PBEsol gives Hf₂ZrMoO₈ [P4̄2m] a heat of formation of -3.13 eV per atom.
r2SCAN gives La4GeSi3 [Pmm2] a near-Fermi-level density of states (DOS, window half-width ≈ 0.2 eV) of 0.857 states/eV per atom.
PBEsol gives Ti₆RuRh [I4/mmm] (remark: without LO-TO splitting) a top zone-centre optical mode of 286 cm⁻¹.
PBEsol predicts that Al₂Se₃S₂ [Cm] (uniaxial strain ∥ [010]: -1%) has a hole eff. mass (directional harmonic avg.) of 2.404 m_0, a strain energy of 0.788 meV/atom and a uniaxial stress σ (positive in tension) of -1.030 GPa.
HSE06 predicts that In₄GeS₃ [I4/mmm] (at 0.5 GPa) has a near-Fermi-level density of states (DOS, window half-width ≈ 0.2 eV) of 0.223 states/eV per atom.
r²SCAN+D3(BJ) gives Tl₂O [R3̄m] (uniaxial strain ∥ [112̄0]: +0.75%) a volume of 22.9 Å³ per atom. Experimentally, unstrained Tl2O (R-3m) has a volume of 22.51 Å³/atom (diffraction).
PBEsol gives MnCo₂Ir₂ZnGa₂ [P4mm] a near-Fermi-level density of states (DOS, window half-width ≈ 0.2 eV) of 0.634 states/eV per atom, a spin polarization near E_F of 50.83 % and a largest on-site spin moment of 2.846 Bohr magnetons.
HLE16 predicts that KAg₃ZnC₆N₆ [P312] (in the unit cell of KAg₃CdC₆N₆) has a hole eff. mass (directional harmonic avg.) of 1.953 m_0.